Simulation summary

According to WC, Pd₂NiPtGe₄ (space group Pm, No. 6) (2/2 SL) has a density of states N(E) averaged over approximately E_F ± 0.4 eV of 0.285 states/eV per atom. At the HSE06 level, a 2D form of WSSe (parallel bilayer, Se-on-W stacking) shows a theoretical electronic band gap of 1.53 eV. According to optB86b-vdW+U, K2Cu2MnCdS4 (space group P-4m2) (2 + 2 superlattice) has a magnetic moment per atom of 0.50 μB per atom. According to rev-vdW-DF2, a 2D form of MoTe₂ (molybdenum(IV) telluride) (parallel bilayer, Te-on-Te stacking) has an ionisation energy of 5.08 eV. According to PBE+D3(BJ), a 2D form of MoSe₂ (molybdenum(IV) selenide) (double layer, 180° relative rotation, Se facing a hollow of the other layer) has an ionisation energy of 5.07 eV. According to PBEsol0, InAlSb2 (space group P3m1) has a theoretical electronic band gap of 1.49 eV. At the MACE-MPA-0 (machine-learned potential) level, Ag2AlInTe4 (space group P2221) (2 + 2 superlattice) shows a compression modulus of 37 GPa. At the PET-MAD-S 1.6 (machine-learned potential) level, In₂Al₂AsP₂Sb (space group Pm, No. 6) shows a formation energy from the elements of -0.39 eV per atom. At the PBE level, Ba2SnPbAs2I2 (space group Pmm2) (2 + 2 superlattice) shows a mass density of 4.080 g/cm³, a mean distance to the closest neighbouring atom of 3.040 angstrom, an a-axis length of 4.438 angstrom, a lattice constant b of 5.462 angstrom, a unit cell dimension c of 33.73 angstrom and a mean nearest-neighbour (NN) distance of lead for a coordination number of 2 of 2.824 angstrom. At the LDA level, a 2D form of InSe (indium(II) selenide) (180°-twisted bilayer, Se-on-Se stacking) shows an ionisation energy of 5.84 eV. According to PBEsol, vacancy-ordered double perovskite rubidium hexachlorostannate(IV) has a formation energy from the elements of -1.56 eV per atom. Experiment gives Rb2SnCl6 (Fm-3m) a formation enthalpy of -1529 kJ/mol (powder, 298 K, solution calorimetry). According to rSCAN, Ni2BC (space group Pmma) (1 + 1 superlattice) has a density of states N(E) averaged over approximately E_F ± 0.4 eV of 0.407 states/eV per atom. According to PBE+D3, a sheet of InGaSe2 (two layers, turned 180°, Se over In) has an interlayer binding energy of the bilayer of 0.270 J/m2. At the HSE06@PBE level, matlockite-type BaFBr (space group P4/nmm) shows a theoretical electronic band gap of 6.05 eV. Measurements on it find an optical gap of 7.6 eV (excitation spectrum threshold). According to RPBE+D3, a 2D form of Bi₂Te₃ (bismuth(III) telluride) (parallel bilayer, Te-on-Bi stacking) has an ionisation energy of 4.93 eV. At the PBE0@PBE level, CaSnF2I2 (space group P4mm) shows a theoretical electronic band gap of 3.61 eV. According to PET-MAD-S 1.6 (machine-learned potential), HfGe (space group P6₃/mmc, No. 194) (remark: doubtful: it relaxed to a cell whose proportions differ from the given one's by over 8%) has a volume per atom of 20.4 Å³ per atom. At the RPBE level, MnFe₂Co (space group P-6m2, No. 187) (remark: doubtful) shows a magnetic moment per atom of 0.76 μB per atom. According to WC, TiCuNiAl (space group P4mm, No. 99) has a formation energy from the elements of -0.38 eV per atom. At the SevenNet-0 (machine-learned potential) level, FeCoPt3PdNi2 (space group Pmm2) (2 + 2 superlattice) shows a formation energy from the elements of -0.04 eV per atom. At the HSE06@PBE level, a sheet of CdI2 (two layers, turned 180°, I over a deeper I) shows a theoretical electronic band gap of 3.15 eV. According to PBEsol, Li₆O₂BrCl (space group P4/mmm, No. 123) (1/1 SL) has an ε_s of 13.5. At the MS2 level, TaNbW₂Ge₂Si₆ (space group Pm, No. 6) (1/1 SL) shows a density of states N(E) averaged over approximately E_F ± 0.4 eV of 0.250 states/eV per atom. According to PBE, SrTiO₃ (strontium titanium oxide) (space group P4mm, No. 99) has an a-axis length of 3.928 angstrom, a unit cell dimension c of 3.987 angstrom, a mass density of 4.952 g/cm³, a mean distance to the closest neighbouring atom of 2.072 angstrom and a mean nearest-neighbour (NN) distance of strontium for a coordination number of 12 of 2.794 angstrom. In experiments on SrTiO3 (cubic, Pm-3m), the density is 5.116 g/cm³ (single crystal, 293 K). According to PBEsol, Y₃Ge₂F (space group P-4m2, No. 115) has a mass density of 5.176 g/cm³, a mean distance to the closest neighbouring atom of 2.600 angstrom, an a-axis length of 3.944 angstrom, a unit cell dimension c of 8.886 angstrom and a mean nearest-neighbour (NN) distance of germanium for a coordination number of 8 of 2.988 angstrom. According to r2SCAN+rVV10, Sn₂Ge₂SSeTe₂ (space group Pm, No. 6) (4/4 SL) has a formation energy from the elements of -0.23 eV per atom. According to LDA, VSnS₄ (space group P2/m, No. 10) (remark: doubtful: it includes the strain energy of another functional's geometry) has a formation energy from the elements of -0.67 eV per atom. According to r2SCAN, TiNbRu4Al2 (space group P4/mmm) (1 + 1 superlattice) (remark: doubtful: the average over energy may be far from the value at the Fermi level itself, and can even change the other way) has a density of states N(E) averaged over approximately E_F ± 0.4 eV of 0.320 states/eV per atom. At the PBE+D3(BJ) level, a 2D form of MoSeTe (2L, θ = 180°, Se atop Te) shows an interlayer binding energy of the bilayer of 0.370 J/m2. At the MACE-MPA-0 (machine-learned potential) level, K2La2BiSb (space group Imm2) (1 + 1 superlattice) shows a Voigt–Reuss–Hill shear modulus of 13.81 GPa, a Young's modulus (Voigt–Reuss–Hill average) of 36.11 GPa and a largest normal-mode wavenumber at the simulation cell's Brillouin-zone center of 157.3 cm-1. According to LDA, ordered MoS₁.₅Se₀.₅ (space group P3m1, No. 156) has a theoretical electronic band gap of 0.61 eV. As measured, MoS1.5Se0.5 (alloy, P63/mmc) has an optical gap of 1.79 eV (1 layer, photoluminescence). According to PET-OMAD-S+D3(BJ) (machine-learned potential), Mo₂W₂S₄Se₃Te (space group Pm, No. 6) (2/2 SL) has a volume per atom of 18.1 Å³ per atom.